First-principles data

formula & symmetry & system & functional & remark & result & measured \\
\hline
Br3 Ge1 H1 & #173 & - & rVV10 & without LO-TO splitting & highest-frequency Γ mode without LO–TO splitting 2086 cm-1 & - \\
Ge6 Pt6 Ti1 & #191 & - & HSE06 & - & net magnetic moment μ 0.1 μB per atom & - \\
V8FeCoZn2 & I4/mmm & - & r2SCAN & doubtful & wavenumber of the lowest-lying optical phonon at the Brillouin zone centre (negative if imaginary) 80.70 cm-1 & - \\
In4N2PAs & Pmm2 & at 3 GPa & r2SCAN+rVV10 & - & calculated bandgap 0.0 eV & - \\
As1 Ca1 Ga1 O1 & #186 & applied [0001]–[1$\bar{1}$00] shear of +1.5% & PBEsol & - & hole effective mass m$_h$* harmonically averaged over directions 0.210 m0; strain energy E$_s$ 0.401 meV atom⁻¹; shearing stress (τ) 0.460 GPa & - \\
HfTa2Pt2S10 & C2/m & at 1.5 GPa & LDA & - & calculated bandgap 0.0 eV & - \\
Ca3 O6 Ta1 & #12 & - & MS-PBEl & doubtful: it includes the strain energy of another functional's geometry & formation energy -2.7 eV atom⁻¹ & - \\
Ti4NiGaN2 & P-6m2 & -1% uniaxial strain along [1-100] & LAK & - & DOS within ~0.2 eV of E$_F$ 0.618 states/eV per atom & - \\
C$_6$H$_7$N$_3$OS & #14 & - & LDA & - & volume 10 A^3/atom & volume 9.96 Å³/atom (294 K, diffraction) \\
Ag2 Li1 Sb1 Se4 & #121 & - & rMS-RPBEl & doubtful: the gap is so narrow that the bands may be inverted & conduction-band effective mass 0.09 m0 & - \\
Mo1 Pd5 Si4 & #123 & - & PBEsol & without LO-TO splitting & highest-frequency Γ mode without LO–TO splitting 312 cm-1 & - \\
C4 Cr2 Nb1 Ta1 & #65 & - & optPBE-vdW & - & DOS within ~0.4 eV of E$_F$ 0.565 states/eV per atom; electron spin polarization in an energy window around E$_F$ 43.75 %; max. atomic spin moment m$_s$ 2.127 Bohr magnetons & - \\
Br1 I1 Na2 & #123 & - & LDA & - & C$_{33}$ 50.20 GPa; C$_{44}$ 8.19 GPa; ν$_H$ 0.279; polycrystalline longitudinal elastic wave velocity v$_l$ 3.213 km/s; polycrystalline shear wave velocity 1.779 km/s; Debye temperature from elastic constants 194.8 K & - \\
MgPb3S4 & C2/m & -1% biaxial strain in the (001) plane & HSE06 & - & d$_{max}$ from Mg to its first coordination shell 2.701 Å; out-of-plane strain ε$_⊥$ for the (001) orientation 0.689 % & - \\
Fe2 Mn1 & #12 & +1.5% strain applied along the [010] axis & PBEsol+DMFT & - & largest screened d-shell local moment in the paramagnetic phase 0.792 Bohr magnetons; largest instantaneous d-shell moment m$_{inst}$ 2.213 Bohr magnetons; ratio of the quasiparticle effective mass to the band mass 2.013 & - \\
MgZnPbTiO6 & R3 & - & r2SCAN & - & density 6.524 g cm⁻³; nearest-neighbor distance averaged over all atoms 1.969 Å; unit-cell edge length a 5.259 Å; lattice parameter c 14.05 Å; mean distance d$_{avg}$ of the 6 nearest atoms from the Ti site 1.996 Å & - \\
Ge6 S1 Se1 Te4 & #164 & - & r2SCAN & - & formation energy 0.0 eV atom⁻¹ & - \\
C1 In2 Sn1 & #194 & - & HSE06 & - & formation energy 0.7 eV atom⁻¹ & - \\
Co1 In12 Ni1 & #139 & under biaxial strain of -1.5% in the (110) plane & PBEsol & doubtful & strain energy E$_s$ 3.313 meV atom⁻¹ & - \\
Co5 Fe2 Ni1 & #139 & -3% strain applied along the [001] axis & PBEsol & - & strain energy E$_s$ 4.096 meV atom⁻¹; uniaxial stress (tension positive) -3.731 GPa & - \\
Ca1 O2 Ta1 & #12 & at the lattice parameters of CaVO$_2$ & PBEsol & - & DOS within ~0.4 eV of E$_F$ 0.360 states/eV per atom & - \\
Fe2Pd3Ni3 & Pm & +1.5% biaxial strain in the (001) plane & LDA (VWN) & - & DOS within ~0.2 eV of E$_F$ 1.111 states/eV per atom; electron spin polarization in an energy window around E$_F$ -60.77 %; max. atomic spin moment m$_s$ 2.744 Bohr magnetons & - \\
V2NbGa2 & P4/mbm & -0.8% uniaxial strain along [110] & HSE06 & - & calculated bandgap 0.0 eV & - \\
Ni1 O7 S2 & #2 & - & PBEsol & - & volume 13 A^3/atom & - \\